First-principles data

Within r²SCAN+rVV10, Li2NiO6Os in R3, No. 146 is found to have a ΔE_f of -1.5 eV per atom. CrFeNb2O8 in P2, No. 3 was studied in r²SCAN+U, where its ΔE_f equals -2.6 eV per atom. AlB3O6 in I41md was studied in PBE, where its ΔE_f equals -2.4 eV per atom. Within r²SCAN+rVV10, AsCaRb in Pnma, No. 62 is found to have a ΔE_f of -1.0 eV per atom. Within r²SCAN+rVV10, cubic antiperovskite AlLa3N is found to have a ΔE_f of -0.9 eV per atom. As2F2O6Zr in P-3, No. 147 was studied in r2SCAN, where its ΔE_f equals -2.2 eV per atom. AlBi2Br5Te2 in P-1, No. 2 was studied in r²SCAN+D4, where its ΔE_f equals -0.8 eV per atom. Within HSE06, Ba2HfO6Sn in Fm-3m, No. 225 is found to have a ΔE_f of -2.9 eV per atom. BaCuF4 in Cmc21, No. 36 was studied in r²SCAN+rVV10, where its ΔE_f equals -3.1 eV per atom. Within r2SCAN, Na4Pt7Tl2 in R-3m, No. 166 (nonmagnetic calculation) is found to have a ΔE_f of -0.3 eV per atom. Bi2F3MnO3 in P-1, No. 2 was studied in r²SCAN+rVV10, where its ΔE_f equals -2.1 eV per atom. Within r²SCAN+rVV10, BaBr6Th in Pmma, No. 51 is found to have a ΔE_f of -2.1 eV per atom. TaTeSe in C2/m was studied in r²SCAN+D4, where its ΔE_f equals -0.7 eV per atom. BH5Mg in P21, No. 4 was studied in r2SCAN, where its ΔE_f equals -0.2 eV per atom. HfLa2N2S2 in I4/mmm, No. 139 was studied in PBE, where its ΔE_f equals -1.9 eV per atom. BaF10Zr2 in C2/m, No. 12 was studied in PBE0, where its ΔE_f equals -4.0 eV per atom. F6Fe2NiO in Cc, No. 9 was studied in r²SCAN+U, where its ΔE_f equals -2.3 eV per atom. NaSiO2(OH) in P21 was studied in r²SCAN+rVV10, where its ΔE_f equals -2.3 eV per atom. Within r²SCAN+rVV10, monoclinic EuI2 is found to have a ΔE_f of -1.9 eV per atom. As measured, EuI2 (P21/c) has a formation enthalpy of -574.6 kJ/mol (298 K, Knudsen effusion). LiNiO2 in P-1, No. 2 was studied in r²SCAN+U, where its ΔE_f equals -1.5 eV per atom. As measured, LiNiO2 (R-3m) has a formation enthalpy of -593.2 kJ/mol, or -1.537 eV/atom (powder, 298 K, high-temperature oxide melt drop solution calorimetry). MnSb4Se7 in C2/m was studied in r²SCAN+rVV10, where its ΔE_f equals -0.4 eV per atom. Within r2SCAN, Ca8Se7 in Fm-3m is found to have a ΔE_f of -2.1 eV per atom. C2Cl9Pr5 in P-1, No. 2 was studied in r²SCAN+rVV10, where its ΔE_f equals -2.2 eV per atom. Within HSEsol, AlSi2Te6Tl in P1, No. 1 is found to have a ΔE_f of -0.3 eV per atom. Within r²SCAN+rVV10, I3KMg in P63/m, No. 176 is found to have a ΔE_f of -1.4 eV per atom. Ba2FeGe4Mn3 in P42/nnm, No. 134 was studied in r2SCAN, where its ΔE_f equals -0.4 eV per atom. BeGaGeNi2 in P3m1, No. 156 was studied in PBEsol, where its ΔE_f equals -0.4 eV per atom. Within r2SCAN, Ga2Ir2LiNb2 in P-4m2, No. 115 is found to have a ΔE_f of -0.6 eV per atom. Within r²SCAN+rVV10, BaGa2Li2 in I4/mmm, No. 139 is found to have a ΔE_f of -0.3 eV per atom. Within r2SCAN, Ge2PdTh6 in I4/mcm, No. 140 is found to have a ΔE_f of -0.5 eV per atom. Within r²SCAN+rVV10, AgCl3Fe in Cc, No. 9 is found to have a ΔE_f of -0.9 eV per atom. Within r²SCAN+rVV10, F3H3MgO10S3 in R3, No. 146 is found to have a ΔE_f of -1.7 eV per atom.